| crystal | space group | case | measured | theory | remark | result |
|---|---|---|---|---|---|---|
| AlH3 | R-3c | -0.8% biaxial strain in the (0001) plane | unstrained AlH3 (R-3c): optical gap = 3.72 eV (powder, UV-vis diffuse reflectance absorption edge) | HSEsol | - | theoretical Eg^dir 3.248 eV |
| LaYO3 | P3m1 | at 2.5 GPa | - | PET-OMat-S (machine-learned potential) | - | lowest zone-center optical phonon frequency (negative if imaginary) 115.2 cm-1 |
| LiAg2Bi | Fm-3m | on the lattice of LiAg2Sb | - | PBEsol | doubtful | density of states within about 0.2 eV of the Fermi energy 0.159 states/eV per atom |
| As2In6PSb3 | #157 | - | - | SevenNet-l3i5 (machine-learned potential) | - | Hill shear modulus 16.85 GPa; modulus of elasticity (Hill average) 44.67 GPa; elastic constant C11 66.29 GPa; elastic constant C12 33.06 GPa; elastic constant C13 28.65 GPa; elastic constant C33 71.05 GPa |
| Co3GeSi2Ti3 | #189 | +1.6% equibiaxial strain in (0001) | - | MACE-MPA-0 (machine-learned potential) | - | V/N 13.4 Å³/atom |
| BaMn3Ni4O12 | #204 | - | - | r²SCAN | - | largest atomic spin magnetic moment 3.730 μB |
| NaCl-type BrRb | - | P = 0.5 GPa | BrRb (Fm-3m) at ambient pressure: melting point = 950 K | r²SCAN | - | melting temperature Tm 971.3 K |
| BiSb5Te9 | - | 2D sheet, +2% uniaxial strain along the shortest lattice vector | - | PBE | - | directional harmonic mean hole mass ⟨1/mh*⟩⁻¹ 0.420 m_0; elastic strain energy 2.146 meV per atom; σ2D (uniaxial, tensile positive) 1.044 N/m |